Calculations on cubic perovskite SrTaO<sub>3</sub> (space group Pm-3m, #221) with PBEsol yield a V/N of 13.0 Å³/atom.
With r2SCAN, we obtain for CdPbO<sub>3</sub> (space group R-3, #148) a V/N of 14.1 Å³/atom.
Calculations on monoclinic benzene (C6H6) (space group P21/c) (at 4 GPa) with HSE06+D3 yield a V/N of 7.6 Å³/atom. Experiment gives C6H6 (P21/c) at ambient pressure a volume of 8.31 Å³/atom (120 K, diffraction).
Calculations on Mg<sub>2</sub>PdAl (space group P4/mmm, #123) (-3.6% uniaxial strain along [100]) with r2SCAN yield a V/N of 16.7 Å³/atom.
Calculations on InGaO3 (space group Cmc21) with rev-vdW-DF2 yield a V/N of 12.7 Å³/atom. Experimentally, InGaO3 (P63/mmc) has a volume of 11.42 Å³/atom (diffraction).
Calculations on Mg<sub>2</sub>Sc<sub>2</sub>Co (space group I4/mmm, #139) (at 4 GPa) with PBEsol yield a V/N of 18.3 Å³/atom.
With PBEsol, we obtain for Mg<sub>4</sub>SnSe<sub>5</sub> (space group R-3m, #166) a V/N of 21.6 Å³/atom.
With PET-OMat-S (machine-learned potential), we obtain for HfZrTi<sub>2</sub>Ge<sub>8</sub> (space group Pmm2, #25) a V/N of 17.4 Å³/atom.